Calculated properties

NbGeAs [P4/nmm] by HISS+SOC => calculated band gap 0.00 eV
TiPtS₃Se [P3m1], -1.6% biaxial strain in the (0001) plane by HISS+SOC => calculated direct band gap 1.207 eV
TaPd₂ [Immm] by MS2 (remark: doubtful: the average over energy may be far from the value at the Fermi level itself, and can even change the other way) => density of electronic states g(E) within roughly 0.2 eV on either side of the Fermi level 0.589 states/eV per atom
LaLu₃N₂Se₂F₂ [Cm], +1% biaxial strain in the (010) plane, other dimensions held by r2SCAN meta-GGA => average nearest-neighbour interatomic distance 2.383 Å, minimum distance from N to its nearest neighbors 2.173 Å, maximum distance from N to its first-shell neighbors 2.364 Å
K₃AlGa₂Sb₃H₃ [Cm] by HSE06 hybrid DFT => calculated band gap 1.93 eV
LiTlSSe [I212121] by r2SCAN meta-GGA => a 5.799 Å, b-axis lattice constant 5.954 Å, lattice parameter c 11.80 Å, crystal density 5.257 g/cm^3, average nearest-neighbour interatomic distance 2.498 Å
RbReCl₆ [R3̄] by r2SCAN meta-GGA => cell volume per atom 27.1 Å³/atom
SrLaAgSe₃ [Cmcm] by DFT (PBEsol) => a 4.238 Å, b-axis lattice constant 13.66 Å, lattice parameter c 10.99 Å, crystal density 5.963 g/cm^3, average nearest-neighbour interatomic distance 2.755 Å
ordered Zn₀.₇₅Cd₀.₂₅As₂ [P3̄m1] by r2SCAN+rVV10 (remark: doubtful: it includes the strain energy of another functional's geometry) => formation energy referenced to the P3̄m1 phases of CdAs₂ and ZnAs₂ 10.69 meV/atom
Cd₂YSnN [P4/mmm] by DFT (PBEsol) => density of electronic states g(E) within roughly 0.2 eV on either side of the Fermi level 0.251 states/eV per atom, isotropic shear modulus μ (Hill approximation) 41.04 GPa, VRH-averaged elastic modulus E 106.4 GPa, c11 119.0 GPa, c12 74.02 GPa, c13 51.36 GPa
SrMnCuP2 [I-4m2] by r2SCAN meta-GGA (remark: not the ground state; doubtful) => compression modulus 66 GPa
TiTa₂W₃ [P2/m] by DFT (PBEsol) => density of electronic states g(E) within roughly 0.2 eV on either side of the Fermi level 0.971 states/eV per atom, isotropic shear modulus μ (Hill approximation) 83.11 GPa, VRH-averaged elastic modulus E 223.9 GPa, intraband plasma frequency ω_p (isotropic average) 6.444 eV, product of resistivity and electron mean free path, averaged over directions 7.044 10⁻¹⁶ Ω m², isotropic Poisson ratio (VRH) 0.347
BiTlF₆ [R3̄] by DFT (PBEsol) => ΔE_f -2.08 eV/atom
BaLa₂O₄ [Cmcm] by MACE-MPA-0 (machine-learned potential) => ΔE_f -3.30 eV/atom
Y2H2TeSe3 [Pm] by PET-OMAD-S+D3(BJ) (machine-learned potential) => isotropic shear modulus μ (Hill approximation) 16.76 GPa, VRH-averaged elastic modulus E 42.64 GPa, maximum zone-centre phonon frequency ω_max of the modelled cell 2258 cm-1, formation energy referenced to the P21/m phases of YHSe₂ and YHTe₂ 21.84 meV/atom, isotropic Poisson ratio (VRH) 0.272
Ba₄CdTe₅ [I4/mmm], on the lattice of Ba4SrTe5 by DD-RSH-CAM => calculated band gap 1.48 eV
SnHf₄O₉ [C2] by r2SCAN+rVV10 => ΔE_f -3.24 eV/atom
RaAuSF [P4/nmm] by HSE06 hybrid DFT => calculated direct band gap 1.255 eV
YFe₂Zn [R3m] by PET-OMat-S (machine-learned potential) => isotropic shear modulus μ (Hill approximation) 37.86 GPa, VRH-averaged elastic modulus E 97.71 GPa, c11 164.8 GPa, c12 66.82 GPa, c13 41.57 GPa, c33 99.94 GPa
ordered In₀.₆Al₀.₄P [I4̄m2], -1% biaxial strain in the (001) plane by HISS => calculated band gap 2.40 eV; vs lab value: In0.6Al0.4P (alloy, P63mc): band gap = 2.23 eV (nanostructure, 300 K, photoluminescence)
WNb3SSe7 [P3m1] by r2SCAN+D3(BJ)-ATM+SOC => calculated band gap 0.00 eV
TiNbMo₄ [F4̄3m] by HSE06 hybrid DFT => ΔE_f 0.02 eV/atom
Ba2LaTaO6 [C2/m] by r2SCAN meta-GGA => cell volume per atom 16.2 Å³/atom
Cd₂HfZn₃ [P4/mmm], on the lattice of Mg2HfZn3 by r2SCAN meta-GGA (remark: without LO-TO splitting) => maximum zone-center phonon frequency (no LO-TO splitting) 172 cm-1